DFT results

DFT-r2SCAN run on InGaAsSb in Pmm2, -1.5% uniaxial strain along [100] finished: volume per atom = 28.5 Å³/atom
DFT-r2SCAN run on LiCo2Si in Fm-3m finished: ΔEf = -0.31 eV/atom
PET-OMAD-S (machine-learned potential) run on Ta3Mo5 in C2 finished: ΔEf = -0.14 eV/atom
optB88-vdW run on 2H-WS2, +3% uniaxial strain along [11-20] finished: E_strained − E_unstrained = 10.51 meV/atom, uniaxial tensile stress (negative in compression) = 5.919 GPa
DFT-r2SCAN run on MgCd2ZnSSe3 in Pm finished: lowest Γ-point phonon frequency excluding acoustic modes (imaginary reported as negative) = 33.63 cm^-1
GW (G₀W₀@r²SCAN) run on IrSF in P3m1, at 4 GPa finished: calculated direct gap Eg,dir = 2.983 eV
PBEsol0 run on MgZn3Se4 in P-4m2 finished: calculated VBM–CBM gap = 3.14 eV
DFT-PBEsol run on CaZr2SeO8 in Cmmm finished: polycrystalline transverse sound velocity = 4.174 km/s, elastic-constant Debye temperature TD = 605.3 K
DFT-PBEsol run on BaYCuSe3 in Cmcm, -1% biaxial strain in the (001) plane finished: E_strained − E_unstrained = 1.822 meV/atom, mean biaxial stress (tension positive) = -1.200 GPa
r²SCAN+D3(BJ) run on TlAlPAs in P-4m2 finished: hole conductivity effective mass (directional harmonic mean) = 0.122 mₑ
optPBE-vdW run on MnZnSe2 in R-3m (remark: not the ground state) finished: calculated VBM–CBM gap = 0.00 eV
DFT-r2SCAN run on VTiTaO6 in P42nm finished: volume per atom = 10.8 Å³/atom
PET-OMAD-S (machine-learned potential) run on LaYGa2In2 in P-3m1 finished: lowest Γ-point phonon frequency excluding acoustic modes (imaginary reported as negative) = 67.47 cm^-1
DFT-r2SCAN run on HfNb2CN2 in Immm finished: calculated VBM–CBM gap = 0.00 eV
PET-OMAD-S (machine-learned potential) run on Ba4CuAu3 in P-6m2 finished: volume per atom = 37.7 Å³/atom
DFT-PBEsol run on TaTiNb4Si4 in P4/m finished: electronic DOS in a window of about ±0.2 eV centered on the Fermi energy = 0.554 states/eV per atom
HISS run on Ag2HSeI in P21/m finished: calculated direct gap Eg,dir = 2.002 eV
HSE12s run on SrNi2Sb2 in P-3m1 finished: volume per atom = 23.2 Å³/atom
r²SCAN+SOC run on Sr2Au in Pnnm, +2.4% biaxial strain in the (010) plane finished: calculated VBM–CBM gap = 0.00 eV
HSE06+BSE run on ilmenite-type CaSnO3 finished: refractive index at λ = 589 nm from the Bethe–Salpeter equation = 2.010
PET-OMAD-S (machine-learned potential) run on B1 HfC, +3% biaxial strain in the (111) plane, other dimensions held (remark: without LO-TO splitting) finished: highest Γ-point phonon frequency = 358 cm^-1
DFT-r2SCAN run on NiPt in R-3m finished: electronic DOS in a window of about ±0.2 eV centered on the Fermi energy = 1.079 states/eV per atom, average Fermi velocity = 3.809 10⁵ m/s, spin polarisation near the Fermi level = -65.03 %, highest spin moment of any atom = 0.940 Bohr magnetons [experiment: Ni0.5Pt0.5 (alloy, Fm-3m): ordered moment 0.28 μB (for Ni, magnetic diffuse neutron scattering)]
DFT-PBEsol run on TiCo2Pt in P4/mmm (remark: doubtful: the cells may be in different spin or electronic states, so their differences needn't come from the stated change) finished: volume per atom = 12.4 Å³/atom
PET-OMat-S (machine-learned potential) run on AgCuHgPbTe4 in I-4 finished: volume per atom = 33.9 Å³/atom